First-principles data

Formula & Symmetry & System & Functional & Remark & Result & experiment \\
\hline
MnNi2 & I41/amd & (001) surface, 16.2 Å film & DFT (LDA) & - & mean density of states in a window of roughly ±0.2 eV centred on E_F 1.085 states/eV per atom; DOS spin polarization near E_F 38.10 %; maximum spin magnetic moment on a single atom 3.543 μB & - \\
Mg3HfNi4 & P4/mmm & (110) surface, 4.3 Å film & GAM & - & mean density of states in a window of roughly ±0.2 eV centred on E_F 0.658 states/eV per atom & - \\
LaScAl2 & No. 123 & - & DFT-r2SCAN & - & mean density of states in a window of roughly ±0.2 eV centred on E_F 0.510 states/eV per atom; average Fermi velocity 4.412 10⁵ m/s & - \\
Ta2W & No. 139 & - & mBEEF & - & mean density of states in a window of roughly ±0.2 eV centred on E_F 0.927 states/eV per atom; average Fermi velocity 5.336 10⁵ m/s & - \\
YbAu2 & No. 139 & (110) face, 5.2 Å thick & SG4 & doubtful & mean density of states in a window of roughly ±0.2 eV centred on E_F 0.282 states/eV per atom & - \\
YZrZn2 & P4/mmm & - & DFT (LDA) & - & mean density of states in a window of roughly ±0.2 eV centred on E_F 0.885 states/eV per atom; average Fermi velocity 2.232 10⁵ m/s & - \\
KAgF5 & - & slab model of the (100) surface, ca. 13 Å thick, in the ordered crystal's own setting & DFT-r2SCAN & - & mean density of states in a window of roughly ±0.2 eV centred on E_F 0.068 states/eV per atom & - \\
Hf5Co4Zn & No. 123 & - & DFT-PBEsol & - & mean density of states in a window of roughly ±0.2 eV centred on E_F 0.827 states/eV per atom; DOS spin polarization near E_F -8.71 %; Voigt–Reuss–Hill shear modulus 50.81 GPa; VRH Young's modulus 137.3 GPa; elastic stiffness c11 225.9 GPa; elastic stiffness c12 139.7 GPa & - \\
Lu2BiO2 & - & slab model of the (101) surface, ca. 7 Å thick, in the ordered crystal's own setting & N12 & - & mean density of states in a window of roughly ±0.2 eV centred on E_F 0.204 states/eV per atom & - \\
Ga2SnBi2 & I4/mmm & (101) surface, 3.7 Å film & HISS & doubtful & mean density of states in a window of roughly ±0.2 eV centred on E_F 0.521 states/eV per atom & - \\
CeScSi & No. 139 & - & DFT-r2SCAN & doubtful: the cell isn't fully relaxed & mean density of states in a window of roughly ±0.2 eV centred on E_F 1.402 states/eV per atom; DOS spin polarization near E_F 78.55 %; maximum spin magnetic moment on a single atom 1.124 μB & CeScSi (P-1): ordered moment 1.51 μB (for Ce, 1.5 K, neutron powder diffraction) \\
Hf6GaP2 & P-62m & - & DFT-PBEsol & - & mean density of states in a window of roughly ±0.2 eV centred on E_F 0.264 states/eV per atom; Voigt–Reuss–Hill shear modulus 84.18 GPa; VRH Young's modulus 212.8 GPa; elastic stiffness c11 264.5 GPa; elastic stiffness c12 99.61 GPa; elastic stiffness c13 102.7 GPa & - \\
BaCa & P4/nmm & - & HISS & - & mean density of states in a window of roughly ±0.2 eV centred on E_F 0.740 states/eV per atom; average Fermi velocity 2.857 10⁵ m/s & - \\
NiB & No. 62 & - & DFT-r2SCAN & - & mean density of states in a window of roughly ±0.2 eV centred on E_F 0.370 states/eV per atom & - \\
MgB & No. 166 & (11-20) face, 9.4 Å thick & DFT-r2SCAN & doubtful & mean density of states in a window of roughly ±0.2 eV centred on E_F 0.325 states/eV per atom & - \\
MgYSc2Zn4 & No. 166 & - & DFT-HSE06 & - & mean density of states in a window of roughly ±0.2 eV centred on E_F 0.516 states/eV per atom & - \\